formula; symmetry; system; theory; remark; result; experiment
Pt3CdMgSi; R3m; -; LDA; -; density of states within about 0.2 eV of the Fermi level 0.210 states/eV per atom; -
Mn3PtNi4; I4/mmm; -; SevenNet-0 (machine-learned potential); "doubtful: it relaxed to a cell whose proportions differ from the given one's by over 8%; without LO-TO splitting"; top optical phonon 262 cm⁻¹; -
C5H6IN3O2; P212121; at 2 GPa; r²SCAN+D4+SOC; -; calculated smallest direct gap 1.502 eV; C5H6IN3O2 (P212121) at ambient pressure: optical gap 2.53 eV (UV-Vis transmission cutoff)
BeMg2SeTe2; Imm2; -; mBJ; -; hole mass (harmonic mean over directions) 0.749 m_e; -
AcLi3As2; P-3m1; -; WC; -; calculated band gap 0.53 eV; -
Ni2CoSi6; I4/mmm; -; WC; -; density of states within about 0.2 eV of the Fermi level 0.152 states/eV per atom; -
Cu4CoNb; F-43m; -; PBEsol; -; volume 12.1 Å³ per atom; -
AgPt2Sc3; P4/mmm; -; mBEEF; -; density of states within about 0.2 eV of the Fermi level 0.577 states/eV per atom; -